{"compound": "O4TiZr", "space_group": "Cmmm", "method": "vdW-DF", "theoretical bandgap energy [eV]": 1.96, "observed": "O4TiZr (alloy, Pbcn): band gap = 3.65 eV (diffuse reflectance at room temperature)"}
{"compound": "rock-salt HfC", "space_group": "Fm-3m", "method": "GGA-PBEsol", "formation enthalpy [eV per atom]": -1.02, "observed": "formation enthalpy = -209.7 kJ/mol (fcc)"}
{"compound": "trigonal Te", "space_group": "P3121", "method": "DFT-LDA", "remark": "doubtful", "Voigt–Reuss–Hill shear modulus [GPa]": 26.12, "VRH-averaged elastic modulus E [GPa]": 64.77, "C11 [GPa]": 61.33, "C12 [GPa]": 15.28, "C13 [GPa]": 37.90, "C33 [GPa]": 96.93, "observed": "shear modulus = 15.7 GPa (291 K), Young's modulus = 41 GPa, C11 = 32.7 GPa (trigonal, single crystal, constant electric field), C12 = 8 GPa, C13 = 25 GPa (trigonal, adiabatic), C33 = 72.2 GPa (trigonal, single crystal)"}
{"compound": "Co3Cu", "space_group": "I4/mmm", "system": "+1.6% (110) biaxial strain", "method": "AM05", "theoretical bandgap energy [eV]": 0.00}
{"compound": "MgMnO2", "space_group": "R-3m", "method": "GGA-PBE", "remark": "not the ground state; without LO-TO splitting", "top zone-centre optical mode [1/cm]": 505}
{"compound": "Br2Cr2IP", "space_group": "Pmm2", "system": "+3% shear deformation between [100] and [001]", "method": "rev-vdW-DF2", "density of states N(E) averaged over approximately E_F ± 0.2 eV [states/eV per atom]": 0.318, "DOS spin polarization near E_F [%]": 99.93, "largest on-site spin moment [μ_B]": 3.211, "strain energy [meV/atom]": 0.596, "τ [GPa]": 0.259}
{"compound": "HfZrTiN3", "space_group": "P3m1", "method": "PET-OMat-S (machine-learned potential)", "Voigt–Reuss–Hill shear modulus [GPa]": 143.2, "VRH-averaged elastic modulus E [GPa]": 359.3, "C11 [GPa]": 419.1, "C12 [GPa]": 138.4, "C13 [GPa]": 168.0, "C33 [GPa]": 404.4}
{"compound": "Hg6SSe5", "space_group": "P3m1", "method": "GGA-PBEsol", "bulk modulus K [GPa]": 52}
{"compound": "Sc3InN4", "space_group": "Cmmm", "system": "+2.4% biaxial strain in the (001) plane, other dimensions held", "method": "GGA-PBEsol", "lowest Γ-point phonon frequency excluding acoustic modes (imaginary reported as negative) [1/cm]": 122.6}
{"compound": "PbZnO2", "space_group": "Pmma", "system": "on the lattice of SnZnO2", "method": "rVV10", "CBM effective mass [m0]": 0.43}
{"compound": "NbY2Zr", "space_group": "Pmm2", "method": "PET-MAD-S 1.6 (machine-learned potential)", "remark": "doubtful: it relaxed to a cell whose proportions differ from the given one's by over 8%", "formation enthalpy [eV per atom]": 0.26}
{"compound": "Ga5AlAs6", "space_group": "Cm", "method": "GGA-PBEsol", "minimum distance from As to its nearest neighbors [Å]": 2.458, "first-shell As bond distance (max.) [Å]": 2.467}
{"compound": "AgAu2InSn2", "space_group": "Immm", "method": "r²SCAN", "formation enthalpy [eV per atom]": -0.06}
{"compound": "CoNiO2", "space_group": "R-3m", "method": "GGA-PBE", "mean atomic volume [Å3/atom]": 9.7}
{"compound": "Ge2Si2TiZr", "space_group": "P2", "method": "r²SCAN", "minimum distance from Zr to its nearest neighbors [Å]": 2.675, "first-shell Zr bond distance (max.) [Å]": 3.371}
{"compound": "NbS10Ta3", "space_group": "Pm", "method": "GGA-PBE", "mean atomic volume [Å3/atom]": 24.8}
{"compound": "C", "system": "sheet", "method": "GGA-PBEsol", "vacuum work function [eV]": 4.31}
{"compound": "CuMo9NiPt", "space_group": "P4mm", "method": "MACE-MPA-0 (machine-learned potential)", "remark": "without LO-TO splitting", "top zone-centre optical mode [1/cm]": 218}
{"compound": "CdPbS2", "space_group": "Cm", "system": "ε_[001] = -0.75%, uniaxial", "method": "PET-OMat-S (machine-learned potential)", "mean atomic volume [Å3/atom]": 23.8}
{"compound": "HfZrN2", "space_group": "P4/nmm", "method": "GGA-PBE", "density of states N(E) averaged over approximately E_F ± 0.2 eV [states/eV per atom]": 0.311}
{"compound": "CdMg3O8Zn4", "space_group": "Pm", "system": "-1.2% (001) biaxial strain", "method": "r²SCAN", "mean atomic volume [Å3/atom]": 12.2}
{"compound": "Ba2Sn2Se3Te3", "space_group": "Cm", "method": "MACE-MPA-0 (machine-learned potential)", "remark": "doubtful: it relaxed to a cell whose proportions differ from the given one's by over 8%; without LO-TO splitting", "top zone-centre optical mode [1/cm]": 204}
{"compound": "Mg5O6Zn", "space_group": "C2/m", "system": "+0.75% (010) biaxial strain", "method": "SevenNet-l3i5 (machine-learned potential)", "strain energy [meV/atom]": 1.070, "mean biaxial stress (tension positive) [GPa]": 2.322}
{"compound": "LiO3Os", "space_group": "R-3c", "system": "-1.5% (0001) biaxial strain", "method": "GGA-PBE", "perpendicular strain ε_⊥ along the (0001) normal [%]": 1.822}
{"compound": "B2 MgY", "space_group": "Pm-3m", "method": "PET-OMat-S (machine-learned potential)", "mean atomic volume [Å3/atom]": 27.4, "observed": "volume = 27.65 Å³/atom (diffraction)"}
{"compound": "IrLaP", "space_group": "I41md", "system": "-1.5% (110) biaxial strain", "method": "PET-OMAD-S (machine-learned potential)", "mean atomic volume [Å3/atom]": 20.1}
{"compound": "AlAs3Ga2", "space_group": "Imm2", "system": "-0.8% (001) biaxial strain", "method": "GFN1-xTB (tight binding)", "lowest Γ-point phonon frequency excluding acoustic modes (imaginary reported as negative) [1/cm]": 59.09}
{"compound": "GePb", "space_group": "F-43m", "system": "+2.25% biaxial strain in (110), no Poisson relaxation", "method": "revPBE", "density of states N(E) averaged over approximately E_F ± 0.2 eV [states/eV per atom]": 0.219, "mean Fermi velocity ⟨v_F⟩ [10⁵ m/s]": 7.471}
{"compound": "BiInP2", "space_group": "Cm", "method": "GGA-PBEsol", "formation enthalpy [eV per atom]": 0.17}
{"compound": "BiCuSeO", "space_group": "P4/nmm", "method": "r²SCAN", "mean atomic volume [Å3/atom]": 17.3}
{"compound": "AlGaN4Sc2", "space_group": "R3m", "system": "pressure: 6 GPa", "method": "GGA-PBE", "volumetric strain [%]": -2.674}
{"compound": "Sr3Ru2SnO9", "space_group": "Cmmm", "system": "-0.75% biaxial strain in the (001) plane", "method": "GGA-PBE", "a [Å]": 5.647, "unit-cell edge length b [Å]": 16.92, "c-axis length [Å]": 4.035, "crystallographic density D_x [g/cm^3]": 6.269, "mean NN distance [Å]": 2.148, "minimum distance from Sn to its nearest neighbors [Å]": 2.017}